First-principles data

Task: estimate the hybrid DFT (HSE06) result for K2Cu2ThS4 [C2/m].
Answer: theoretical smallest direct gap 1.89 eV
As measured, it has a band gap of 2.17 eV (optical measurement).

Q: What does hybrid DFT (HSE06) give for InZrSe3 [P-3m1]?
A: The theoretical smallest direct gap is 1.58 eV.

Q: What does hybrid DFT (HSE06) give for LiLa2O2(AsO4) [P-1]?
A: The theoretical smallest direct gap is 5.48 eV.

Q: What does hybrid DFT (HSE06) give for sodium hydride [F-43m]?
A: The theoretical smallest direct gap is 5.38 eV.

Q: What does hybrid DFT (HSE06) give for ScNb3O6 [R-3c]?
A: The theoretical smallest direct gap is 1.94 eV, the theoretical E_g (with SOC) is 1.89 eV, the mass per unit volume is 5.93 g/cm^3 and the energy above the convex hull of competing phases is -49 meV atom⁻¹.

Task: estimate the hybrid DFT (HSE06) result for In2TeSe2 [I41md].
Answer: theoretical smallest direct gap 2.20 eV

Q: What does hybrid DFT (HSE06) give for Tl3AsS3 [R3m]?
A: The theoretical smallest direct gap is 1.50 eV.

Q: What does hybrid DFT (HSE06) give for arsenolite (arsenious oxide)?
A: The theoretical smallest direct gap is 5.47 eV.
Experiment gives As4O6 (Fd-3m) a band gap of 4.0 eV (senarmontite type).

Task: estimate the hybrid DFT (HSE06) result for Ba3Sc2IrO9 [P-3m1].
Answer: theoretical smallest direct gap 1.09 eV

Task: estimate the hybrid DFT (HSE06) result for LiCuGe2Te3 [Cm].
Answer: theoretical smallest direct gap 1.31 eV, theoretical E_g (with SOC) 1.12 eV, mass per unit volume 5.77 g/cm^3 and energy above the convex hull of competing phases 88 meV atom⁻¹

Task: estimate the hybrid DFT (HSE06) result for Be3P2Se2 [I41/amd].
Answer: theoretical smallest direct gap 0.95 eV

Task: estimate the r²SCANh result for PbNiMn2O6 [R-3].
Answer: theoretical smallest direct gap 3.13 eV, mass per unit volume 6.19 g/cm^3 and energy above the convex hull of competing phases 12 meV atom⁻¹

Q: What does hybrid DFT (HSE06) give for BePdSe2 [P-4m2]?
A: The theoretical smallest direct gap is 1.58 eV and the theoretical E_g (with SOC) is 1.01 eV.

Task: estimate the hybrid DFT (HSE06) result for magnesium tin nitride [P4/m].
Answer: theoretical smallest direct gap 2.08 eV, mass per unit volume 4.35 g/cm^3 and energy above the convex hull of competing phases 161 meV atom⁻¹
Measurements on MgSnN2 (alloy, Fm-3m) find a band gap of 2.3 eV.

Q: What does hybrid DFT (HSE06) give for KN3H [P1]?
A: The theoretical smallest direct gap is 4.15 eV, the mass per unit volume is 1.56 g/cm^3 and the energy above the convex hull of competing phases is 39 meV atom⁻¹.

Q: What does r²SCANh give for Cu4InB6Se6 [R-3]?
A: The theoretical smallest direct gap is 1.11 eV, the mass per unit volume is 4.70 g/cm^3 and the energy above the convex hull of competing phases is 74 meV atom⁻¹.

Q: What does hybrid DFT (HSE06) give for BeAl2Se4 [I-4]?
A: The theoretical smallest direct gap is 3.28 eV.

Q: What does hybrid DFT (HSE06) give for dilithium peroxide [P42/mnm]?
A: The theoretical smallest direct gap is 5.82 eV.
Experiment gives Li2O2 (P63/mmc) an optical gap of 3.0 eV (powder, 295 K, UV/Vis diffuse reflectance).

Task: estimate the HSE06+D3 result for AgGaP2S6 [P-31c].
Answer: theoretical smallest direct gap 2.24 eV, mass per unit volume 3.67 g/cm^3 and energy above the convex hull of competing phases 8 meV atom⁻¹

Q: What does hybrid DFT (HSE06) give for hafnium titanate [C2/c]?
A: The theoretical smallest direct gap is 4.91 eV.

Task: estimate the DFT (r2SCAN) result for Pd6O3BrCl5 [I-4m2].
Answer: theoretical smallest direct gap 1.04 eV

Q: What does hybrid DFT (HSE06) give for Mg3ZnPo4 [P-43m]?
A: The theoretical smallest direct gap is 1.46 eV.

Task: estimate the r²SCAN+rVV10 result for 1T-platinum disulphide [P-3m1].
Answer: theoretical smallest direct gap 1.03 eV and theoretical E_g (with SOC) 0.83 eV
As measured, PtS2 (P-3m1) has a band gap of 0.95 eV (layer-type structure).

Task: estimate the hybrid DFT (HSE06) result for LiY3MgAs4 [P2/m].
Answer: theoretical smallest direct gap 0.35 eV

Q: What does r²SCAN+U give for Cs3NiO2(O2) [P21/c]?
A: The theoretical smallest direct gap is 0.69 eV.

Q: What does hybrid DFT (HSE06) give for beta′-molybdic anhydride?
A: The theoretical smallest direct gap is 2.75 eV.
As measured, MoO3 (orthorhombic alpha-MoO3, Pnma) has a smallest direct gap of 3.2 eV (nanostructure, diffuse reflectance spectroscopy).

Task: estimate the hybrid DFT (HSE06) result for SrZn2Sb2 [P-3m1].
Answer: theoretical smallest direct gap 0.38 eV
Experiment gives it a band gap of 0.27 eV (polycrystal, thermal gap from the Seebeck maximum).

Task: estimate the hybrid DFT (HSE06) result for Ca2LaGa3O8 [Pmc21].
Answer: theoretical smallest direct gap 4.54 eV, mass per unit volume 5.51 g/cm^3 and energy above the convex hull of competing phases 32 meV atom⁻¹

Q: What does hybrid DFT (HSE06) give for Zn2SnAs2I2 [P-4m2]?
A: The theoretical smallest direct gap is 1.70 eV.

Task: estimate the hybrid DFT (HSE06) result for Sc3Cu3Sb4 [I-43d].
Answer: theoretical smallest direct gap 0.64 eV

Task: estimate the hybrid DFT (HSE06) result for MgGaAlO4 [P4122].
Answer: theoretical smallest direct gap 5.60 eV and theoretical E_g (with SOC) 5.59 eV

Task: estimate the hybrid DFT (HSE06) result for Al4GeSiTe2 [I-42m].
Answer: theoretical smallest direct gap 1.81 eV